DFT results

Crystal  Symmetry  Case  Method  Remark  Formation enthalpy [eV/atom]  measured
rhombohedral Pt₃TeO₆  No. 146  -  r²SCAN  -  -0.26  -
tetragonal K₂PbTiO₄  No. 119  -  MACE-MPA-0 (machine-learned potential)  -  -1.76  -
Heusler NbRu₂Al  -  -  SevenNet-l3i5 (machine-learned potential)  -  -0.65  -
tetragonal Li₂PbTa₂O₇  No. 139  -  r²SCAN  -  -2.65  -
orthorhombic TaNbN₂  No. 59  -  r²SCAN  -  -1.10  -
monoclinic Ti₂TaNb₂N₅  No. 12  -  GGA-PBEsol  -  -1.51  -
orthorhombic GaAlP₂  No. 46  -  PET-MAD-S 1.6 (machine-learned potential)  -  -0.63  -
orthorhombic FePb₃S₄  No. 65  -  GGA-PBEsol  -  -0.32  -
orthorhombic V₄CN₃  No. 65  -  BLYP  doubtful: it includes the strain energy of another functional's geometry  -0.77  -
trigonal CdMnSSe  No. 156  FM spin arrangement  PBE+D2  doubtful: it includes the strain energy of another functional's geometry  -0.46  -
orthorhombic KMnZrF₇  No. 63  -  PBE+U  -  -3.62  -
monoclinic CaMn₂F₁₀  No. 5  -  PBE+U  -  -2.88  -
trigonal Cd₂Zn₂S₃Se  No. 156  -  PET-OMat-S (machine-learned potential)  -  -0.67  -
GeSSe  P3m1  -  LDA  doubtful: it includes the strain energy of another functional's geometry  -0.22  -
orthorhombic NaFeH₄  No. 65  -  LDA  -  -0.02  -
orthorhombic Rb₂Cu₂Ti₂PN₃  No. 42  -  SevenNet-0+D3(BJ) (machine-learned potential)  -  -0.49  -
orthorhombic HfTiO₄ (hafnium titanate)  No. 65  -  SevenNet-0 (machine-learned potential)  -  -3.29  HfTiO4 (orthorhombic alpha-PbO2 type, disordered, Pbcn): formation enthalpy = -2034 kJ/mol (powder, 298 K, oxide-melt solution calorimetry with tabulated oxide enthalpies)
orthorhombic CoPdB  No. 69  -  GGA-PBE  doubtful: it includes the strain energy of another functional's geometry  0.01  -
trigonal Tl₂SnF₆  No. 164  -  LDA  doubtful: it includes the strain energy of another functional's geometry  -2.36  -
monoclinic Pd₂GeBi  No. 8  -  GGA-PBE  -  -0.24  -
cubic HfSiO₄ (hafnium silicate)  No. 216  -  GGA-PBE  -  -3.15  HfSiO4 (I41/amd): formation enthalpy = -2050 kJ/mol (powder, 298 K, drop solution calorimetry)
trigonal BeCd₂S₂Se  No. 156  -  r²SCAN  -  -0.76  -
hexagonal CoNbS₄  No. 187  -  LDA  doubtful: it includes the strain energy of another functional's geometry  -0.80  -
rhombohedral Ag₂Sb  No. 166  -  PET-OMAD-S (machine-learned potential)  -  0.15  -
B2 rubidium bromide  -  -  PET-MAD-S 1.6 (machine-learned potential)  -  -2.08  RbBr (Fm-3m): formation enthalpy = -389 kJ/mol (298 K)
trigonal Ga₄Se₃S  No. 156  -  PBEsol+D3(BJ)  doubtful: it includes the strain energy of another functional's geometry  -0.56  -
trigonal AlBP₂  No. 156  -  GGA-PBE  -  -0.22  -
tetragonal Sr₂ZrRuO₆  No. 124  -  MACE-MPA-0 (machine-learned potential)  -  -2.65  -
cubic BaWO₃  No. 221  -  r²SCAN  -  -2.59  -
1T-manganese ditelluride  -  -  PET-OMat-S (machine-learned potential)  doubtful: it includes the strain energy of another functional's geometry  -0.24  MnTe2 (Pa-3): formation enthalpy = -125.6 kJ/mol
tetragonal LaRu₂P₂  No. 139  -  GGA-PBEsol  -  -1.09  -
trigonal Bi₂SbTe₃  No. 156  -  PBE+D3(BJ)  -  -0.17  -